Computed values

According to derived from DFT (r2SCAN), RbSrSi<sub>2</sub>NH<sub>6</sub>F<sub>22</sub> (space group P1) (start: r²SCAN) has a band gap of the r2SCAN starting point for G0W0 of 4.86 eV.

At the AFQMC on cohesion (against r2SCAN) level, Ag<sub>2</sub>MgSnS<sub>4</sub> (space group P-42m) shows an AFQMC correction to the cohesive energy of 0.05 eV atom⁻¹.

According to r2SCAN+rVV10, RhZn<sub>3</sub>Sb<sub>3</sub> (space group P-31m) has a magnetization M of 0.0 μB per atom.

At the r2SCAN level, GdB<sub>2</sub>C (space group Pbam) shows a computed E<sub>g</sub> of 0.0 eV.

At the r2SCAN level, Li<sub>2</sub>Fe<sub>2</sub>Ru<sub>2</sub>O<sub>9</sub> (space group Pbcn) shows a V/N of 10 Å^3/atom.

According to r2SCAN+rVV10, Bi<sub>2</sub>Sn<sub>3</sub>Te<sub>3</sub> (space group Pm-3m) has a V/N of 32 Å^3/atom.

At the r2SCAN level, ScRu3Ge (space group Fm-3m) shows an E<sub>f</sub> of -0.3 eV atom⁻¹.

At the AMSET (on HSE06's bands) level, ZnAl<sub>2</sub>SnAs<sub>4</sub> (space group I-42m) (light: sun, lifetime: 1, gap: HSE06, bands: hse06) shows a μ<sub>e</sub> in the photovoltaic cell of 1032.2 cm²/(V s) and a hole mobility μ<sub>p</sub> in the solar cell of 273.6 cm²/(V s).

According to r2SCAN+U, La2FeVO6 (space group P21/c) has a rigidity modulus of 74 GPa and a Young's modulus (Y) of 194 GPa.

At the r2SCAN level, SnSi6 (space group P21/m) shows a V/N of 22 Å^3/atom.

According to r2SCAN, V<sub>3</sub>Fe<sub>3</sub>Sn<sub>4</sub> (space group P-1) has a magnetization M of 0.0 μB per atom.

According to r2SCAN, MnAlN<sub>2</sub>(110) (space group I-42d) has a specific surface energy of 1.9 J/m2.

According to r2SCAN+rVV10, Bi<sub>2</sub>SiS<sub>5</sub> (space group P-1) has a V/N of 26 Å^3/atom.

According to r2SCAN, Sr6TiRu3TaO18 (space group R3) has a magnetization M of 0.0 μB per atom.

According to r2SCAN, Mo<sub>2</sub>CrB<sub>6</sub> (space group R-3m) has an E<sub>f</sub> of -0.4 eV atom⁻¹.

According to r2SCAN+DMFT at 600 K, paramagnetic, LaNiO<sub>3</sub> (space group R-3c) has a highest DMFT-calculated instantaneous local moment along the quantization axis of 1.33 Bohr magnetons, a maximum single-axis long-lived local moment of the paramagnetic phase from DMFT of 0.50 Bohr magnetons and a paramagnetic DFT+DMFT gap of 0.0 eV. When LaNiO3 (R-3c) is measured, the band gap is 0 eV (a metal, no gap).

At the r2SCAN+U level, Ca<sub>2</sub>VO<sub>4</sub> (space group Cmce) shows an incompressibility of 155 GPa.

According to r2SCAN, Lu<sub>2</sub>Fe<sub>4</sub>GeSiC<sub>2</sub> (space group Pmma) has a magnetization M of 0.0 μB per atom.

According to r2SCAN+rVV10, Ga2Te3 (space group Imm2) has a magnetization M of 0.0 μB per atom.

At the r2SCAN level, CaMn2GeN4 (space group Pm) shows a computed smallest direct gap of 0.94 eV.

According to r2SCAN+rVV10, La<sub>2</sub>SnO<sub>4</sub> (space group P2<sub>1</sub>/c) has a crystallographic density D<sub>x</sub> of 6.20 g/cm³, an energy above the convex hull of competing phases of 23 meV per atom and an E<sub>coh</sub> per atom of 6.44 eV atom⁻¹.

At the r2SCAN+rVV10 level, PtTiTe<sub>2</sub> (space group P3m1) shows a computed smallest direct gap of 0.85 eV.

At the HSE06 level, NiFe2O4 (space group C2/m) shows an E<sub>f</sub> of -1.7 eV atom⁻¹. Experimentally, NiFe2O4 (cubic, Fd-3m) has a formation enthalpy of -1077 kJ/mol.

At the r2SCAN level, Be<sub>2</sub>Sc<sub>2</sub>CO<sub>3</sub>(100) (space group P2<sub>1</sub>) shows a specific surface energy of 0.9 J/m2.

According to r2SCAN, Zr2TiBi (space group I4/mcm) has an E<sub>f</sub> of -0.3 eV atom⁻¹.

According to r2SCAN, MnFe<sub>3</sub>SiB<sub>4</sub> (space group P4<sub>2</sub>mc) has a crystallographic density D<sub>x</sub> of 6.42 g/cm³, an E<sub>coh</sub> per atom of 5.41 eV atom⁻¹ and an electronic density of states at the Fermi level N(E<sub>F</sub>) of 0.411 per eV per atom.

According to r2SCAN, Ti<sub>2</sub>MnIr (space group P4/mmm) has an E<sub>f</sub> of -0.6 eV atom⁻¹.

At the r2SCAN level, Cu2RuO3 (space group R-3m) shows a V/N of 11 Å^3/atom.

According to r2SCAN, the (110) surface of TaNb3Be4B4 (space group Pmm2) has a specific surface energy of 3.6 J/m2.

According to r2SCAN, Co<sub>3</sub>Al<sub>2</sub>B<sub>2</sub> (space group Cmmm) has a crystallographic density D<sub>x</sub> of 6.20 g/cm³, an energy above the convex hull of competing phases of 46 meV per atom, an E<sub>coh</sub> per atom of 5.16 eV atom⁻¹ and an electronic density of states at the Fermi level N(E<sub>F</sub>) of 0.29 per eV per atom.

According to HSE06, Ra<sub>4</sub>AcThMo<sub>2</sub>O<sub>12</sub> (space group Pm) has a maximum local magnetic moment of 0.65 Bohr magnetons and a saturation magnetic polarisation J<sub>s</sub> of 0.00 T.

At the r2SCAN level, CuV<sub>8</sub>O<sub>20</sub> (space group C2) (remark: the magnetic order is undecided) shows a magnetization M of 0.0 μB per atom.